| crystal | space group | case | method | remark | calculated lowest direct bandgap [eV] | measured |
|---|---|---|---|---|---|---|
| GeSi₃ | #160 | - | hybrid DFT (HSE06) | - | 1.737 | - |
| BaCdMgTeO6 | F-43m | - | HSE06@PBE | - | 1.880 | - |
| NbTaAgLiO₆ | #146 | uniaxial ε_[11̄00] = +2%, ε⊥ = 0 | HSE06@PBE | - | 4.120 | - |
| Hf₂LaKO₆ | #38 | with the lattice vectors of KLaTi₂O₆ | DFT (PBE) | - | 3.711 | - |
| Cu2ScGaO4 | P-3m1 | - | GW (G0W0@PBE) | - | 2.563 | - |
| Al₄PAs₃ | #38 | - | GW (G0W0@PBEsol) | - | 1.993 | - |
| Pb₂TeS | #123 | - | DFT (PBEsol) | doubtful: the gap is so narrow that the bands may be crossed or inverted | 0.073 | - |
| InY2AlN4 | P-4m2 | +1% uniaxial strain along [100] | HSE06@PBE | - | 1.805 | - |
| Sb₂Se₂Te | #166 | (0001)-plane biaxial strain: +3% | r2SCAN+D4 | - | 0.240 | - |
| SnZrS₄ | #82 | - | PBE0@PBE | - | 3.354 | - |
| Al₃GaN₄ | #156 | -1.6% [0001] uniaxial strain | HSE06@PBE | - | 4.851 | Al0.75Ga0.25N (alloy, wurtzite, P63mc): band gap 5.25 eV (film, 300 K, deep-UV photoluminescence) |
| alpha-SnSe | #62 | (100)-plane biaxial strain: -2.4% | rev-vdW-DF2 | - | 0.501 | unstrained SnSe (orthorhombic, Pnma): smallest direct gap 1.2 eV (300 K) |